Simulation summary

Task: estimate the r2SCAN result for ordered RbSi0.5Ge0.5H3 [Pm, #6].
Answer: atomic volume 18.6 Å3/atom

Task: estimate the LDA result for ordered In0.5Ga0.5P0.5As0.5 [R3m, #160] (-4.5% biaxial strain in the (0001) plane).
Answer: atomic volume 22.0 Å3/atom

Q: What does PET-MAD-S 1.6+D3(BJ) (machine-learned potential) give for CaCl2 [R-3m]?
A: The atomic volume is 27.3 Å3/atom.
Measurements on CaCl2 (Pnnm) find a volume of 28.09 Å³/atom (diffraction).

Q: What does PET-OMat-S (machine-learned potential) give for NbAg3 [P4/nmm, #129]?
A: The atomic volume is 18.2 Å3/atom.

Task: estimate the LAK result for PtCu2Al [F-43m, #216].
Answer: atomic volume 13.5 Å3/atom

Task: estimate the HSE06 result for CoPt2NiSi2 [R3m] (+0.75% biaxial strain in the (0001) plane).
Answer: atomic volume 13.5 Å3/atom

Task: estimate the r2SCAN result for ordered Cd0.5Zn0.5Se0.5Te0.5 [Pmm2, #25] (+2% biaxial strain in the (001) plane).
Answer: atomic volume 29.0 Å3/atom

Q: What does r2SCAN give for LaZrPd2Sb2 [P-3m1, #164]?
A: The atomic volume is 22.7 Å3/atom.